Calculated properties

According to a learned potential, on a structure that the potential relaxed and DFT didn't, Dy4Li6S9 in R3m has a volume by a learned potential, on a structure that it relaxed and DFT didn't of 19.49 Å³ per atom, a formation energy by a learned potential, on a structure that it relaxed and DFT didn't of -1.998 eV per atom and an energy above rivals by a learned potential, on a structure that it relaxed and DFT didn't of 37 meV per atom.
At the a learned potential, on a structure that the potential relaxed and DFT didn't level, CsCo2ClF5 in Ima2 shows a volume by a learned potential, on a structure that it relaxed and DFT didn't of 17.04 Å³ per atom, a formation energy by a learned potential, on a structure that it relaxed and DFT didn't of -2.251 eV per atom and an energy above rivals by a learned potential, on a structure that it relaxed and DFT didn't of 35 meV per atom.
According to a learned potential, on a structure that the potential relaxed and DFT didn't, Li6BN3 in R-3 has a volume by a learned potential, on a structure that it relaxed and DFT didn't of 8.81 Å³ per atom, a formation energy by a learned potential, on a structure that it relaxed and DFT didn't of -0.640 eV per atom and an energy above rivals by a learned potential, on a structure that it relaxed and DFT didn't of 98 meV per atom.
At the a learned potential, on a structure that the potential relaxed and DFT didn't level, La2CeO5 in P21/m shows a volume by a learned potential, on a structure that it relaxed and DFT didn't of 15.51 Å³ per atom, a formation energy by a learned potential, on a structure that it relaxed and DFT didn't of -3.724 eV per atom and an energy above rivals by a learned potential, on a structure that it relaxed and DFT didn't of 52 meV per atom.
At the a learned potential, on a structure that the potential relaxed and DFT didn't level, Fe3K3Te2O12 in R-3c shows a volume by a learned potential, on a structure that it relaxed and DFT didn't of 14.78 Å³ per atom, a formation energy by a learned potential, on a structure that it relaxed and DFT didn't of -1.539 eV per atom and an energy above rivals by a learned potential, on a structure that it relaxed and DFT didn't of 92 meV per atom.
According to a learned potential, on a structure that the potential relaxed and DFT didn't, GaCo2Li2Ge in P4mm has a volume by a learned potential, on a structure that it relaxed and DFT didn't of 15.11 Å³ per atom, a formation energy by a learned potential, on a structure that it relaxed and DFT didn't of -0.169 eV per atom and an energy above rivals by a learned potential, on a structure that it relaxed and DFT didn't of 139 meV per atom.
At the a learned potential, on a structure that the potential relaxed and DFT didn't level, BiLuO3 in Pmc21 shows a volume by a learned potential, on a structure that it relaxed and DFT didn't of 14.86 Å³ per atom, a formation energy by a learned potential, on a structure that it relaxed and DFT didn't of -2.462 eV per atom and an energy above rivals by a learned potential, on a structure that it relaxed and DFT didn't of 132 meV per atom.
At the a learned potential, on a structure that the potential relaxed and DFT didn't level, CdMg4SmLi4 in P4/m shows a volume by a learned potential, on a structure that it relaxed and DFT didn't of 21.85 Å³ per atom, a formation energy by a learned potential, on a structure that it relaxed and DFT didn't of -0.040 eV per atom and an energy above rivals by a learned potential, on a structure that it relaxed and DFT didn't of 72 meV per atom.
At the a learned potential, on a structure that the potential relaxed and DFT didn't level, TiMnSb in P4/nmm shows a volume by a learned potential, on a structure that it relaxed and DFT didn't of 17.48 Å³ per atom, a formation energy by a learned potential, on a structure that it relaxed and DFT didn't of -0.350 eV per atom and an energy above rivals by a learned potential, on a structure that it relaxed and DFT didn't of 26 meV per atom.
At the a learned potential, on a structure that the potential relaxed and DFT didn't level, TlLi2C3N3 in P1 shows a volume by a learned potential, on a structure that it relaxed and DFT didn't of 16.85 Å³ per atom, a formation energy by a learned potential, on a structure that it relaxed and DFT didn't of -0.056 eV per atom and an energy above rivals by a learned potential, on a structure that it relaxed and DFT didn't of 345 meV per atom.
At the a learned potential, on a structure that the potential relaxed and DFT didn't level, Pd3KGe in Pm-3m shows a volume by a learned potential, on a structure that it relaxed and DFT didn't of 20.97 Å³ per atom, a formation energy by a learned potential, on a structure that it relaxed and DFT didn't of -0.006 eV per atom and an energy above rivals by a learned potential, on a structure that it relaxed and DFT didn't of 394 meV per atom.
At the a learned potential, on a structure that the potential relaxed and DFT didn't level, Ba8FeSi in P-3m1 shows a volume by a learned potential, on a structure that it relaxed and DFT didn't of 50.31 Å³ per atom, a formation energy by a learned potential, on a structure that it relaxed and DFT didn't of 0.046 eV per atom and an energy above rivals by a learned potential, on a structure that it relaxed and DFT didn't of 167 meV per atom.
According to a learned potential, on a structure that the potential relaxed and DFT didn't, SrSb in Cmce has a volume by a learned potential, on a structure that it relaxed and DFT didn't of 34.65 Å³ per atom, a formation energy by a learned potential, on a structure that it relaxed and DFT didn't of -1.017 eV per atom and an energy above rivals by a learned potential, on a structure that it relaxed and DFT didn't of 104 meV per atom.
According to a learned potential, on a structure that the potential relaxed and DFT didn't, LiNa7Ge2O8 in P1 has a volume by a learned potential, on a structure that it relaxed and DFT didn't of 12.49 Å³ per atom, a formation energy by a learned potential, on a structure that it relaxed and DFT didn't of -1.966 eV per atom and an energy above rivals by a learned potential, on a structure that it relaxed and DFT didn't of 51 meV per atom.
According to a learned potential, on a structure that the potential relaxed and DFT didn't, AlLaF6 in Pnma has a volume by a learned potential, on a structure that it relaxed and DFT didn't of 13.36 Å³ per atom, a formation energy by a learned potential, on a structure that it relaxed and DFT didn't of -4.108 eV per atom and an energy above rivals by a learned potential, on a structure that it relaxed and DFT didn't of 104 meV per atom.
Experiment gives Na2BeSiO4 (Pca21) a volume of 10.51 Å³/atom (diffraction). According to a learned potential, on a structure that the potential relaxed and DFT didn't, Na2BeSiO4 in P42/mcm has a volume by a learned potential, on a structure that it relaxed and DFT didn't of 9.34 Å³ per atom, a formation energy by a learned potential, on a structure that it relaxed and DFT didn't of -2.644 eV per atom and an energy above rivals by a learned potential, on a structure that it relaxed and DFT didn't of 166 meV per atom.